DFT results

## orthorhombic ordered Hf0.5Ti0.5Ge2 in Amm2
PET-OMat-S (machine-learned potential) results
cell volume per atom: 17 Å3/atom

## rhombohedral Pd2CuSn4 in R-3m, [0001]–[1-100] shear strain: +3.6%
PET-OMAD-S (machine-learned potential) results
remark: without LO-TO splitting
highest optical phonon frequency at Γ: 223 cm-1

## hexagonal Ti4GeC2S in P-6m2, keeping the Hf4GeC2S lattice
rev-vdW-DF2 results
D(E) averaged from about 0.2 eV below to about 0.2 eV above EF: 0.520 states/eV per atom

## orthorhombic Pt2CuAl in Pmmm
HISS results
computed band-gap energy: 0.0 eV

## stannite Cu2HgGeS4 in I-42m, -0.5% biaxial strain in the (110) plane
r2SCAN+SOC results
cell volume per atom: 20 Å3/atom
expt.: unstrained Cu2HgGeS4 (I-42m): volume 19.84 Å³/atom (diffraction)

## rhombohedral V2PdN in R-3m
PET-OMat-S (machine-learned potential) results
ΔEf: -0.8 eV atom⁻¹

## orthorhombic Ti4TaV3Mn2 in Amm2, +2% uniaxial strain parallel to [100]
r2SCAN+SOC results
D(E) averaged from about 0.2 eV below to about 0.2 eV above EF: 1.258 states/eV per atom
E(ε) − E(0): 2.919 meV/atom
uniaxial normal stress (compression negative): 3.170 GPa

## tetragonal Pd2CuSn in I4/mmm
TM results
ΔEf: -0.5 eV atom⁻¹

## orthorhombic BaY2S2Se2 in Cccm
GGA-PBEsol results
remark: without LO-TO splitting
highest optical phonon frequency at Γ: 315 cm-1

## AlN in F-43m, +0.75% uniaxial strain along [111]
GW (G₀W₀@HSE06) results
computed band-gap energy: 5.3 eV
expt.: unstrained AlN (zinc blende, F-43m): band gap 5.34 eV (indirect)

## trigonal Be6S5O in P31m
SevenNet-l3i5 (machine-learned potential) results
aggregate shear-wave velocity VS: 4.803 km/s
elastic-constant Debye temperature TD: 673.6 K

## trigonal BaZnSbH in P3m1
MACE-MPA-0+D3(BJ) (machine-learned potential) results
cell volume per atom: 23 Å3/atom

## triclinic PdS2Cl6 in P-1
DFT-LDA results
computed smallest valence-to-conduction band gap at the same k-point: 1.561 eV

## tetragonal Ni2AuAg3 in P4/mmm
r²SCAN results
net magnetic moment μ: 0.1 μ_B/atom

## cubic NaLi3TiS4 in P-43m
PBEsol+SOC results
remark: doubtful
CBM effective mass: 1.76 m_e

## tetragonal Ba2InO4 in I4/mmm
SevenNet-0 (machine-learned potential) results
lowest optical-branch frequency at the BZ center (negative for an imaginary mode): 72.57 cm-1

## tetragonal Ta4CrRu3N4 in I4mm
PET-OMat-S (machine-learned potential) results
aggregate shear-wave velocity VS: 3.137 km/s
elastic-constant Debye temperature TD: 455.7 K

## Ca2Ge3O8 in C2/m
SevenNet-0 (machine-learned potential) results
remark: without LO-TO splitting
highest optical phonon frequency at Γ: 673 cm-1

## tetragonal In4AsPSb2 in I-4, +2% uniaxial strain parallel to [001]
r2SCAN+D3(BJ)-ATM results
cell volume per atom: 31 Å3/atom

## orthorhombic Hg3STe2 in Imm2
PET-OMAD-S (machine-learned potential) results
ΔEf: -0.1 eV atom⁻¹

## tetragonal Y2Sc2Ge2N in I4/mmm
AM05 results
remark: doubtful: it includes the strain energy of another functional's geometry
ΔEf: -1.2 eV atom⁻¹

## tetragonal NaCu2PSe4 in I-42m
GGA-PBEsol results
ΔEf: -0.3 eV atom⁻¹

## triclinic Nb2O2IBr3 in P1, +3% uniaxial strain parallel to [010]
HISS results
computed band-gap energy: 2.1 eV

## Ir2SnPb3 in Pn-3m, +4.5% shear strain between [001] and [110]
DFT-LDA results
remark: doubtful
E(ε) − E(0): 1.087 meV/atom